Q: What does GW (G0W0@r2SCAN) give for a freestanding sheet of WMo2S6 (biaxially strained in plane by +1.5%)?
A: The calculated smallest direct gap is 2.321 eV.

Q: What does r2SCANh give for InWN3 in #26 (+1% isotropic strain within the (001) plane)?
A: The calculated smallest direct gap is 1.978 eV and the median energy of the optical transitions is 4.705 eV.

Task: estimate the DD-RSH-CAM result for Li2O in Pnma (at 8 GPa).
Answer: calculated smallest direct gap 10.42 eV

Task: estimate the hybrid DFT (HSE06) result for CaPb3Ge2O8 in #5.
Answer: calculated smallest direct gap 4.105 eV and hole mass (harmonic mean over directions) 1.490 m_e

Task: estimate the HSE06@PBE result for GeSiO4 in #113 (+0.8% isotropic strain within the (100) plane).
Answer: calculated smallest direct gap 4.804 eV

Q: What does hybrid DFT (HSE06) give for Sr3Sb2O8 in #166?
A: The calculated smallest direct gap is 4.514 eV.

Q: What does hybrid DFT (HSE06) give for alpha-quartz germanium(IV) oxide (under uniaxial strain of -0.75% in the [1-100] direction)?
A: The calculated smallest direct gap is 5.625 eV.
In experiments on unstrained GeO2 (hexagonal, quartz type, P3121), the band gap is 6.6 eV.

Q: What does GW (G0W0@r2SCAN) give for SnI3 in #148?
A: The calculated smallest direct gap is 3.725 eV.

Task: estimate the hybrid DFT (HSE06) result for InAl3AsPSb2 in #24.
Answer: calculated smallest direct gap 1.649 eV

Task: estimate the evGW0@PBEsol result for Pb2Hf2ZrO8 in #12.
Answer: calculated smallest direct gap 5.059 eV

Q: What does PBEsol+D3(BJ) give for LiBa2CuAs2 in #187?
A: The calculated smallest direct gap is 0.418 eV.

Q: What does r2SCANh give for SrSbAsO6 in P-31m?
A: The calculated smallest direct gap is 4.441 eV.

Q: What does hybrid DFT (HSE06) give for monoclinic strontium monoaluminate?
A: The calculated smallest direct gap is 6.047 eV.
As measured, SrAl2O4 (P21) has an optical gap of 6.5 eV (onset of fundamental absorption in VUV spectra).

Task: estimate the hybrid DFT (HSE06) result for AgCd2GaS4 in Pmn21 (-3% biaxial strain in the (001) plane).
Answer: calculated smallest direct gap 2.171 eV
Experiment gives unstrained AgCd2GaS4 (Pmn21) a band gap of 2.28 eV (single crystal, 297 K, optical absorption edge).

Q: What does r2SCANh give for In5AlP4Sb2 in #6?
A: The calculated smallest direct gap is 0.562 eV.

Q: What does hybrid DFT (HSE06) give for Pb2Zn2S3Te in R3m?
A: The calculated smallest direct gap is 1.365 eV.

Q: What does GW (G0W0@HSE06) give for Nb2O5 in P-1 (at 8 GPa)?
A: The calculated smallest direct gap is 3.905 eV.
In the lab, Nb2O5 (orthorhombic, Pbam) at ambient pressure shows a band gap of 3.5 eV.

Q: What does hybrid DFT (HSE06) give for Bi3InS6 in #36?
A: The calculated smallest direct gap is 2.299 eV.

Q: What does hybrid DFT (HSE06) give for K2SrCd2Te4 in #12 (-2.4% equibiaxial strain in (010), other strain components zero)?
A: The calculated smallest direct gap is 2.013 eV, the energy relative to the unstrained cell is 6.301 meV/atom and the mean in-plane stress, positive in tension is -1.090 GPa.

Q: What does hybrid DFT (HSE06) give for baddeleyite-type TiO2 in P21/c?
A: The calculated smallest direct gap is 3.781 eV.
Measurements on TiO2 (anatase, I41/amd) find a smallest direct gap of 3.5 eV.

Q: What does hybrid DFT (HSE06) give for Ba3SnO5 in P-43m?
A: The calculated smallest direct gap is 2.634 eV.

Task: estimate the hybrid DFT (HSE06) result for Cu2ScAlO4 in #166.
Answer: calculated smallest direct gap 3.535 eV

Q: What does hybrid DFT (HSE06) give for C10HgMn2O10 in #2?
A: The calculated smallest direct gap is 3.767 eV.

Task: estimate the hybrid DFT (HSE06) result for Cu2HfSSe2 in #12 (+2.4% [010] uniaxial strain, lateral dimensions fixed).
Answer: calculated smallest direct gap 1.815 eV, energy relative to the unstrained cell 3.263 meV/atom and uniaxial stress, positive in tension 2.542 GPa